Calculated properties

[SCAN] CsNaSe (F-43m): volume = 40 Å³ per atom [experiment: CsNaSe (P4/nmm): volume = 33.56 Å³/atom (diffraction)]
[PBEsol] Al1 B1 N2 (R3m, no. 160), +1% equibiaxial strain in (0001): volume = 8 Å³ per atom
[optB88-vdW] Ge1 Si5 (P3m1, no. 156), +2.25% equibiaxial strain in (0001): volume = 22 Å³ per atom
[rVV10] Re1 S2 Te2 W1 (P3m1, no. 156): volume = 22 Å³ per atom
[MACE-MPA-0 (machine-learned potential)] tantalum niobium selenide TaNb3Se8 (Cmmm, no. 65): volume = 24 Å³ per atom
[MACE-MPA-0 (machine-learned potential)] LuNi4P2 (P42/mnm), +1.5% biaxial strain in the (100) plane: volume = 13 Å³ per atom
[CHGNet 0.3.0 (machine-learned potential)] VOF (vanadium(III) oxyfluoride) (P21/c, no. 14), under uniaxial strain of +1% in the [001] direction: volume = 11 Å³ per atom
[PBE+U] Eu3Rh9Pb3Ge2 (P-62m): volume = 19 Å³ per atom
[PBEsol] barium scandium iridium silicide BaScIr6Si4 (P6/mmm, no. 191), P = 6 GPa: volume = 16 Å³ per atom
[PET-OMat-S (machine-learned potential)] nickel aluminum arsenide Ni2AlAs (Pmc21, no. 26), -2% equibiaxial strain in (010): volume = 13 Å³ per atom
[r²SCAN] kappa-alumina: volume = 9 Å³ per atom [experiment: volume = 8.97 Å³/atom (diffraction)]
[PET-OMAD-S+D3(BJ) (machine-learned potential)] Cs2ZrCl6 (Fm-3m): volume = 28 Å³ per atom [experiment: volume = 31.31 Å³/atom (diffraction)]
[GFN1-xTB (tight binding)] tin germanide SnGe (F222, no. 22), -3.6% equibiaxial strain in (100): volume = 19 Å³ per atom
[PBEsol] Ge1 Pb3 Te4 (P4/mmm, no. 123): volume = 32 Å³ per atom
[PET-OMat-S (machine-learned potential)] SmBCO (samarium barium copper oxide), -2% equibiaxial strain in (001): volume = 14 Å³ per atom [experiment: unstrained Ba2SmCu3O7 (Pmmm): volume = 13.57 Å³/atom (diffraction)]
[PET-OMat-S (machine-learned potential)] Fe-Co-Ni compound Fe7Co6Ni (P2/m, no. 10), -1% equibiaxial strain in (001): volume = 11 Å³ per atom
[MS2] Bi2O2Se (I4/mmm): volume = 18 Å³ per atom [experiment: volume = 18.49 Å³/atom (diffraction)]
[PBEsol] ScGaAl2Se6 (R3): volume = 21 Å³ per atom
[PBEsol] Al1 In6 P3 Sb4 (R3m, no. 160), P = 1.5 GPa: volume = 29 Å³ per atom
[PET-OMat-S (machine-learned potential)] fcc lanthanum: volume = 37 Å³ per atom [experiment: volume = 37.30 Å³/atom (diffraction)]
[PET-OMat-S+D3(BJ) (machine-learned potential)] CaMgSi (Pnma), +1.6% uniaxial strain along [001]: volume = 22 Å³ per atom [experiment: unstrained CaMgSi (Pnma): volume = 22.68 Å³/atom (100 K, diffraction)]
[PET-OMat-S (machine-learned potential)] lithium cobalt niobium oxide Li2Co3NbO8 (R-3m, no. 166): volume = 10 Å³ per atom
[PET-OMAD-S (machine-learned potential)] Hf3CN2 (P2/m), +3% biaxial strain in the (100) plane: volume = 12 Å³ per atom
[PBEsol] ilmenite-type magnesium metagermanate: volume = 10 Å³ per atom [experiment: volume = 9.67 Å³/atom (diffraction)]
[PBEsol] B1 Ga1 K2 O4 (F-43m, no. 216), P = 5 GPa: volume = 13 Å³ per atom
[PBE+D3(BJ)] Hf5S8Se2 (P-3m1): volume = 22 Å³ per atom
[PBE] 2H-gallium antimonide: volume = 30 Å³ per atom
[r²SCAN] Al-In compound Al3In (Pm-3m, no. 221): volume = 18 Å³ per atom
[SevenNet-l3i5+D3(BJ) (machine-learned potential)] indium aluminum sulfide InAlS3 (Cm, no. 8): volume = 21 Å³ per atom
[LDA] YGaAl2N4 (P3m1): volume = 12 Å³ per atom
[PBE] ScAuZn (P63/mmc): volume = 18 Å³ per atom
[PBE+D3(BJ)] Sn2PtS4Se2 (P3m1), at 1 GPa: volume = 21 Å³ per atom